[DFT-HSE06] HfTaC2 (Pmmn, no. 59): average DOS within approximately ±0.2 eV of the Fermi level = 0.202 states/eV per atom
[TM] LiZrSe2 (P-3m1, no. 164), -1.5% uniaxial strain along [0001]: average DOS within approximately ±0.2 eV of the Fermi level = 0.395 states/eV per atom, average v_F = 5.287 10⁵ m/s, energy relative to the unstrained structure = 1.392 meV/atom, uniaxial stress (+ tensile, − compressive) = -1.325 GPa
[DFT-HSE06] rock-salt tantalum(IV) carbide, +4.5% uniaxial strain along [110]: average DOS within approximately ±0.2 eV of the Fermi level = 0.259 states/eV per atom, average v_F = 11.43 10⁵ m/s, uniaxial stress (+ tensile, − compressive) = 22.05 GPa
[DFT-r2SCAN] ZnAu2Sn (Fm-3m), on the lattice of MgAu2Sn: average DOS within approximately ±0.2 eV of the Fermi level = 0.374 states/eV per atom, average v_F = 12.22 10⁵ m/s, intraband plasma frequency ω_p (isotropic average) = 8.846 eV, direction-averaged ρλ = 8.029 10⁻¹⁶ Ω m²
[DFT-HSE06] HfAl2Mn3 (P4/mmm, no. 123), +5.4% shear strain between [100] and [001]: average DOS within approximately ±0.2 eV of the Fermi level = 0.399 states/eV per atom, spin polarisation near the Fermi level = -36.17 %, maximum spin magnetic moment on a single atom = 4.129 μB, energy relative to the unstrained structure = 15.47 meV/atom, stress in shear = 5.404 GPa
[LAK] Zn2Pb2Bi3As (C2, no. 5): average DOS within approximately ±0.2 eV of the Fermi level = 0.123 states/eV per atom
[LDA (VWN)] CaPt3B (P4mm, no. 99): average DOS within approximately ±0.2 eV of the Fermi level = 0.337 states/eV per atom
[DFT-HSE06] Mg2TaPt3 (P4/mmm, no. 123): average DOS within approximately ±0.2 eV of the Fermi level = 0.347 states/eV per atom
[vdW-DF2] Mg2La2Li2Si3Ge (C2, no. 5): average DOS within approximately ±0.2 eV of the Fermi level = 0.490 states/eV per atom
[vdW-DF-cx] 1T-NbSe2 (P-3m1), +1.5% uniaxial strain along [1-100]: average DOS within approximately ±0.2 eV of the Fermi level = 0.612 states/eV per atom, average v_F = 4.474 10⁵ m/s, energy relative to the unstrained structure = 1.866 meV/atom, uniaxial stress (+ tensile, − compressive) = 1.641 GPa
[HSEsol] ScZrCu4Ga2 (P-6m2, no. 187): average DOS within approximately ±0.2 eV of the Fermi level = 0.296 states/eV per atom
[DFT (LDA)] Ta2NbWC2 (P3m1, no. 156): average DOS within approximately ±0.2 eV of the Fermi level = 0.328 states/eV per atom
[DFT-PBEsol] IrO2 (P42/mnm), +1% uniaxial strain along [100]: average DOS within approximately ±0.2 eV of the Fermi level = 0.476 states/eV per atom, energy relative to the unstrained structure = 0.327 meV/atom, uniaxial stress (+ tensile, − compressive) = 1.004 GPa
[vdW-DF] Sc3RhNi2 (P4/mmm, no. 123): average DOS within approximately ±0.2 eV of the Fermi level = 0.632 states/eV per atom
[DFT-r2SCAN] Ti5Ru (P4/mmm): average DOS within approximately ±0.2 eV of the Fermi level = 1.264 states/eV per atom, intraband plasma frequency ω_p (isotropic average) = 4.513 eV, free-carrier plasma energy in the ab plane = 5.063 eV, c-axis Drude plasma frequency = 3.136 eV, direction-averaged ρλ = 8.200 10⁻¹⁶ Ω m², ρλ perpendicular to the c-axis = 6.475 10⁻¹⁶ Ω m²
[DFT-r2SCAN] LuNi2Si2 (I4/mmm, no. 139), +2% uniaxial strain along [100], other dimensions held: average DOS within approximately ±0.2 eV of the Fermi level = 0.569 states/eV per atom, energy relative to the unstrained structure = 4.280 meV/atom, uniaxial stress (+ tensile, − compressive) = 4.850 GPa
[DFT-r2SCAN] NbW2Mo (Fm-3m, no. 225): average DOS within approximately ±0.2 eV of the Fermi level = 0.418 states/eV per atom, average v_F = 8.174 10⁵ m/s, intraband plasma frequency ω_p (isotropic average) = 7.474 eV, direction-averaged ρλ = 8.120 10⁻¹⁶ Ω m²
[DFT-r2SCAN] dicopper tin trisulfide (Imm2, no. 44): average DOS within approximately ±0.2 eV of the Fermi level = 0.042 states/eV per atom
[WC] Ti3Si (I4/mmm, no. 139), on the lattice of Ti3Ge: average DOS within approximately ±0.2 eV of the Fermi level = 0.950 states/eV per atom, average v_F = 2.515 10⁵ m/s
[DFT-HSE06] Sc2SbO2 (I4/mmm): average DOS within approximately ±0.2 eV of the Fermi level = 0.093 states/eV per atom
[DFT (LDA)] CaNiGe (P4/nmm, no. 129): average DOS within approximately ±0.2 eV of the Fermi level = 0.701 states/eV per atom
[DFT-HSE06] Sr2NiAl2Ga (P-6m2, no. 187): average DOS within approximately ±0.2 eV of the Fermi level = 0.714 states/eV per atom
[LAK] Sc4InN2S (P-6m2, no. 187), on the lattice of Sc4InC2S: average DOS within approximately ±0.2 eV of the Fermi level = 0.476 states/eV per atom
[SCAN] ScInSb2Se2Te4 (Pm): average DOS within approximately ±0.2 eV of the Fermi level = 0.080 states/eV per atom
[PBEsol+SOC] rhombohedral lanthanum iron oxide, at 2.5 GPa: average DOS within approximately ±0.2 eV of the Fermi level = 0.645 states/eV per atom, maximum spin magnetic moment on a single atom = 2.991 μB, magnitude of the largest atomic orbital magnetic moment = 0.065 μB; vs experiment: LaFeO3 (orthorhombic perovskite, Pnma) at ambient pressure: ordered moment = 3.9 μB (for Fe)
[DFT-HSE06] MgSr2Al7 (P-4m2, no. 115), on the lattice of MgLa2Al7 (remark: doubtful): average DOS within approximately ±0.2 eV of the Fermi level = 0.210 states/eV per atom
[BEEF-vdW] Pt2AuZn3 (P4/mmm), at 3 GPa: average DOS within approximately ±0.2 eV of the Fermi level = 0.269 states/eV per atom
[DFT-HSE06] Li2PtIn (F-43m, no. 216): average DOS within approximately ±0.2 eV of the Fermi level = 0.301 states/eV per atom, average v_F = 10.53 10⁵ m/s
[DFT-r2SCAN] BaIn2 (Imma, no. 74), -0.75% biaxial strain in the (001) plane: average DOS within approximately ±0.2 eV of the Fermi level = 0.194 states/eV per atom, energy relative to the unstrained structure = 0.738 meV/atom, mean in-plane stress σ_∥ (positive = tensile) = -0.484 GPa
[optB88-vdW] BaAu2 (P6/mmm, no. 191): average DOS within approximately ±0.2 eV of the Fermi level = 0.314 states/eV per atom
[DFT-r2SCAN] TiZnNi6 (Cmmm, no. 65), on the lattice of ZrTiNi6: average DOS within approximately ±0.2 eV of the Fermi level = 1.003 states/eV per atom, spin polarisation near the Fermi level = -60.21 %, maximum spin magnetic moment on a single atom = 0.562 μB
[DFT-r2SCAN] RhPt (P4/nmm): average DOS within approximately ±0.2 eV of the Fermi level = 1.568 states/eV per atom, average v_F = 3.577 10⁵ m/s, intraband plasma frequency ω_p (isotropic average) = 7.460 eV, free-carrier plasma energy in the ab plane = 7.825 eV, c-axis Drude plasma frequency = 6.670 eV, direction-averaged ρλ = 4.591 10⁻¹⁶ Ω m²